Simulation summary

| formula | space group | case | theory | remark | low-frequency dielectric constant | experiment |
|---|---|---|---|---|---|---|
| BAlP₂ | P3m1 | - | DFT (PBE) | doubtful | 10.8 | - |
| wurtzite aluminium phosphide | P6₃mc | uniaxially strained by +2% along [112̄0] | DFT (PBEsol) | - | 10.7 | unstrained AlP (zincblende, F-43m): static permittivity 9.8 (298 K) |
| GaP (gallium(III) phosphide) | - | keeping the AlP lattice | DFT (PBE) | - | 13.0 | unstrained GaP (zincblende, F-43m): static permittivity 11.1 (298 K) |
| ferroelectric orthorhombic hafnium dioxide | - | +2% strain along the [100] axis, no transverse cell relaxation | DFT (PBEsol) | - | 23.0 | HfO2 (orthorhombic ferroelectric, Pca21): static permittivity 30 (approximate value, polycrystalline film) |
| B4 magnesia | - | biaxial ε_∥ = +1%, (101̄0) plane | DFT (PBE) | - | 6.1 | unstrained MgO (phase not stated): static permittivity 9.65 (298 K, 10 kHz to 1 MHz) |
| tetragonal zirconium oxide | - | - | r2SCAN meta-GGA | - | 55.5 | static permittivity 26 (tetragonal, ceramic, 298 K, at 100 kHz) |
| SnSi₉ | I4̄ | - | DFT (PBEsol) | doubtful | 14.4 | - |
| LaAlP₂ | P3m1 | - | DFT (PBEsol) | doubtful | 15.8 | - |
| AlN | F-43m | +2% biaxial strain in the (111) plane | PW91 | - | 8.9 | AlN (F-43m): static permittivity 8.07 (film, from the ellipsometric dielectric function) |
| InGaAl₂N₄ | P4̄2m | [110], [001] shear strain component = +4.5% | r²SCAN+D3(BJ) | - | 9.5 | - |
| AgNCO | R3m | keeping the NaNCO lattice | DFT (PBEsol) | - | 6.5 | - |
| ScBiAl2O6 | R3 | -0.8% uniaxial strain along [0001] | DFT (PBE) | - | 29.1 | - |
| KAlTe₂ | I4/mcm | biaxial ε_∥ = +2%, (001) plane | DFT (PBEsol) | - | 10.1 | - |
| NaAsF₆ (sodium hexafluoroarsenate) | Fm3̄m | keeping the NaSbF₆ lattice | DFT (PBEsol) | - | 4.9 | - |
| WSTe | R3m | at 4 GPa | PBE+D3(BJ) | - | 17.4 | - |
| MgCdZnO3 | P3m1 | -2% biaxial strain in the (11-20) plane | DFT (PBEsol) | doubtful | 17.2 | - |
| MgSiAs₂ (magnesium silicon arsenide) | Pna2₁ | - | DFT (PBEsol) | - | 12.4 | - |
| TiO2(B) | C2/m | - | DFT (PBE) | - | 34.5 | TiO2 (phase not stated): static permittivity 100 (same at 1 MHz) |
| Al₃PAsSb | Cm | biaxial ε_∥ = +4.5%, (001) plane | DFT (PBEsol) | doubtful | 13.1 | - |
| CsICl₂ (caesium dichloroiodide) | R3̄m | - | DFT-LDA | - | 7.7 | - |
| BaTiO3 | Amm2 | -2.4% biaxial strain in the (001) plane | DFT (PBEsol) | - | 46.2 | unstrained BaTiO3 (orthorhombic, Amm2): static permittivity 800 (213 to 268 K, approximate, below 1e8 Hz) |
| CsNaCl₂ | R3̄m | - | DFT (PBE) | - | 7.6 | - |
| Li₂CaGeO₄ (lithium calcium germanate) | I4̄2m | biaxial ε_∥ = -0.5%, (001) plane | DFT (PBEsol) | - | 9.8 | - |
| MgZn₃O₄ | Pmm2 | at 5 GPa | DFT (PBEsol) | doubtful | 8.2 | - |